DFT results

compound; space group; theory; calculated band gap Eg [eV]; lab value
HgSe3; C2; hybrid DFT (HSE06); 1.74; -
La₃RhO₇; No. 63; hybrid DFT (HSE06); 0.99; -
TlSn₂Br₅; No. 33; hybrid DFT (HSE06); 3.10; -
Be₂Sn₂As₃P; No. 5; hybrid DFT (HSE06); 1.36; -
Ba₂HgSe₃; No. 62; hybrid DFT (HSE06); 1.83; -
Li2O2; P-62m; hybrid DFT (HSE06); 4.18; Li2O2 (P63/mmc): optical gap 3.0 eV (powder, 295 K, UV/Vis diffuse reflectance)
HgSnSe₂; No. 156; hybrid DFT (HSE06); 0.67; -
TiOsIrAl; No. 216; DFT (r2SCAN); 0.33; -
Ge₂SiH₂SeCl₂; No. 14; hybrid DFT (HSE06); 1.87; -
Ge7Si; P63mc; r2SCANh; 0.65; -
Bi₂Ti₂O₇ (bismuth pyrotitanate); No. 4; r2SCANh; 3.73; Bi2Ti2O7 (pyrochlore, Fd-3m): band gap 2.8 eV (approximate)
AgBi₃O₆; No. 14; hybrid DFT (HSE06); 2.51; -
TlNbSe₃; No. 36; hybrid DFT (HSE06); 0.44; -
Cs₂P₄O₁₁; No. 18; HSEsol; 6.75; -
FeNiBe₂; No. 123; DFT (r2SCAN); 0.00; -
Bi₂Te₃ (bismuth telluride); No. 70; hybrid DFT (HSE06); 0.59; Bi2Te3 (tellurobismuthite, R-3m): band gap 0.15 eV
SnP (tin monophosphide); No. 63; DFT (r2SCAN); 0.00; -
(NO)(B₂F₇); No. 1; hybrid DFT (HSE06); 4.94; -
Pd₇Zn₃; No. 123; DFT-LDA; 0.00; -
Rb2AlOHF5; P2; r2SCAN+rVV10; 5.56; -
HgCdO₂; No. 12; DD-RSH-CAM with spin-orbit coupling; 2.73; -
Hf₃CS₂; No. 194; DFT (r2SCAN); 0.00; -
HgSn₈; No. 25; hybrid DFT (HSE06); 0.39; -
LiGa₂SbTe₂; No. 119; G0W0 with spin-orbit coupling; 1.16; -